[DFT-r2SCAN] GaCoMo in F-43m: V/N = 14.5 Å³/atom
[DFT-r2SCAN] ordered Sr1.5Ca0.5Cd2P3 in Cm: V/N = 24.1 Å³/atom
[PET-OMat-S (machine-learned potential)] CoTeO3 in Pnma (remark: not the ground state): V/N = 12.4 Å³/atom
[N12] Sn2Ge2SeTe3 in P-1: V/N = 27.7 Å³/atom
[PET-MAD-S 1.6+D3(BJ) (machine-learned potential)] InAl3GaBP6 in Cm: V/N = 19.5 Å³/atom
[DFT-PBEsol] Fe2AsPSe2 in P21: V/N = 14.8 Å³/atom
[r2SCAN+D3(BJ)] ZnSrSi in P63/mmc: V/N = 23.4 Å³/atom
[rigid-ion Morse (force field)] tetragonal TiCaO3: V/N = 11.3 Å³/atom [measured: volume 11.76 Å³/atom (298 K, diffraction)]
[DFT-PBEsol] ordered WAl0.5In0.5O4 in P-3m1: V/N = 16.9 Å³/atom
[EAM (force field)] Ti2W10Al3Cu in Fmm2: V/N = 16.7 Å³/atom
[MACE-MPA-0 (machine-learned potential)] PdCa2O4 in Fd-3m: V/N = 14.9 Å³/atom
[DFT-HSE06] Ag3Y3Cd2Mg4 in Imm2: V/N = 22.0 Å³/atom
[MACE-MPA-0 (machine-learned potential)] AlCu5Pt6 in Cmmm: V/N = 13.9 Å³/atom
[DFT (LDA)] PbS in P63/mmc: V/N = 25.8 Å³/atom [measured: PbS (Fm-3m): volume 25.86 Å³/atom (120 K, diffraction)]
[DFT-r2SCAN] BiSn2Au3 in P21/m: V/N = 23.9 Å³/atom
[HSEsol] PbCuAu2Te4 in Fmm2: V/N = 29.9 Å³/atom
[DFT-r2SCAN] Au7CdAg2 in C2/m: V/N = 17.7 Å³/atom
[DFT-r2SCAN] AuRuTa in I4mm: V/N = 16.3 Å³/atom
[DFT-PBEsol] AgNiTi4 in P4/mmm: V/N = 15.4 Å³/atom
[DFT-r2SCAN] Zn2CdSTe2 in Imm2: V/N = 27.4 Å³/atom
[DFT-PBEsol] Pb3Zn2Pt6Sb in Pm: V/N = 19.5 Å³/atom
[DFT-r2SCAN] AgScSrTe3 in Cmcm: V/N = 29.5 Å³/atom
[PET-OMAD-S (machine-learned potential)] Pt4Mo5 in I4/mmm: V/N = 15.0 Å³/atom
[DFT-PBEsol] ScLa2Ge2 in P4/mbm: V/N = 25.2 Å³/atom